Calculated properties

Calculations on Ga2AlAs2Sb (space group P3m1) with PET-OMat-S (machine-learned potential) yield a formation energy of -0.28 eV per atom. Calculations on a two-dimensional structure of Sn3S3Te2Se with DFT (PBE) yield a formation energy of -0.21 eV per atom. Calculations on In2Al2AsP2Sb (space group Pm) with DFT (PBEsol) yield a formation energy of -0.23 eV per atom. With PET-MAD-S 1.6+D3(BJ) (machine-learned potential), we obtain for ordered In0.5Ga0.5Se (space group R3m, no. 160) a formation energy of -0.65 eV per atom. With PET-OMat-S (machine-learned potential), we obtain for IrCoAl2 (space group Fm-3m, no. 225) a formation energy of -0.79 eV per atom. Calculations on ordered Sn0.5Si0.5O2 (space group P-421m, no. 113) with r2SCAN+D3(BJ)-ATM (remark: doubtful: it includes the strain energy of another functional's geometry) yield a formation energy of -2.31 eV per atom. With SevenNet-0 (machine-learned potential), we obtain for Be6P2BiAs (space group Fmm2) a formation energy of -0.08 eV per atom. Calculations on ordered NiGe0.5Si0.5 (space group P21/m, no. 11) with DFT (PBE) yield a formation energy of -0.40 eV per atom. With DFT (PBE), we obtain for In2Ga3N5 (space group C2) (remark: doubtful: it includes the strain energy of another functional's geometry) a formation energy of -0.15 eV per atom. Calculations on Ca2SiCO6 (space group R32, no. 155) with MACE-MPA-0 (machine-learned potential) yield a formation energy of -2.63 eV per atom. With PBE+D3(BJ), we obtain for ordered InSe0.5S0.5 (space group Cm, no. 8) a formation energy of -0.54 eV per atom. With DFT (PBE), we obtain for Re2MoO9 (space group Cmmm, no. 65) a formation energy of -1.67 eV per atom. Calculations on TiSe (space group Pnma) with PET-MAD-S 1.6 (machine-learned potential) yield a formation energy of -1.27 eV per atom. As measured, TiSe (phase not stated) has a formation enthalpy of -222 kJ/mol (298.15 K, provisional value, uncertainty 42 kJ/mol, phase homogeneity range uncertain, calorimetry). With r2SCAN meta-GGA, we obtain for MgHgZn4O6 (space group Cm, no. 8) (remark: doubtful: it includes the strain energy of another functional's geometry) a formation energy of -1.59 eV per atom. Calculations on Si6Ge5C (space group P1) with PET-OMat-S (machine-learned potential) yield a formation energy of 0.12 eV per atom. With PET-OMat-S (machine-learned potential), we obtain for MnAs (space group Pnma) a formation energy of -0.29 eV per atom. As measured, MnAs (P63/mmc) has a formation enthalpy of -13.7 kcal/mol (298 K). With DFT (PBE), we obtain for GaAlO3 (space group R-3, no. 148) (remark: doubtful: it includes the strain energy of another functional's geometry) a formation energy of -2.36 eV per atom. Calculations on moncheite (PtTe2) with DFT-LDA (remark: doubtful: it includes the strain energy of another functional's geometry) yield a formation energy of -0.42 eV per atom. Experiment gives it a formation enthalpy of -14 kcal/mol (298 K). With DFT-LDA, we obtain for a two-dimensional structure of CdGeSe2 (space group R3m, no. 160) (1-layer-thick film) (remark: doubtful: it includes the strain energy of another functional's geometry) a formation energy of -0.07 eV per atom. With SCAN, we obtain for Au4As5P (space group Cm) (remark: doubtful: it includes the strain energy of another functional's geometry) a formation energy of -0.08 eV per atom. With PET-MAD-S 1.6 (machine-learned potential), we obtain for Ta2NbC3 (space group R32, no. 155) a formation energy of -0.32 eV per atom. With DFT-LDA, we obtain for 2H-GaAs (remark: doubtful: it includes the strain energy of another functional's geometry) a formation energy of -0.31 eV per atom. Measurements on GaAs (zincblende, F-43m) find a formation enthalpy of -74.1 kJ/mol (298.15 K). With PET-MAD-S 1.6 (machine-learned potential), we obtain for BiTaS4 (space group Cm, no. 8) (remark: doubtful: it includes the strain energy of another functional's geometry) a formation energy of -0.62 eV per atom. Calculations on MgIr2Si (space group Fm-3m, no. 225) with DFT (PBEsol) yield a formation energy of -0.56 eV per atom. With PBE+D3(BJ), we obtain for a two-dimensional structure of ZrSSe (space group R3m, no. 160) (1-layer-thick film) a formation energy of -1.25 eV per atom. Calculations on W3Si2Ge4 (space group Fmm2) with DFT (PBEsol) yield a formation energy of -0.14 eV per atom. With DFT (PBEsol), we obtain for rocksalt CsCl (space group Fm-3m, no. 225) a formation energy of -2.01 eV per atom. Experimentally, CsCl (Pm-3m) has a formation enthalpy of -438 kJ/mol (298 K). With r2SCAN meta-GGA, we obtain for RuIrSi2 (space group P4/mmm, no. 123) a formation energy of -0.43 eV per atom. Calculations on ordered NiGe0.25Si0.75 (space group Pmm2, no. 25) with r2SCAN meta-GGA yield a formation energy of -0.34 eV per atom. With DFT (PBEsol), we obtain for ordered Ta0.25Nb0.75S2 (space group Cmmm, no. 65) a formation energy of -0.97 eV per atom. With DFT-LDA, we obtain for MnP-type PtGe (space group Pnma) a formation energy of -0.51 eV per atom. In the lab, it shows a formation enthalpy of -90.79 kJ/mol (direct synthesis calorimetry). With MACE-MPA-0 (machine-learned potential), we obtain for thenardite-type Ag2SO4 a formation energy of -1.02 eV per atom. As measured, it has a formation enthalpy of -170.5 kcal/mol (II, 298 K).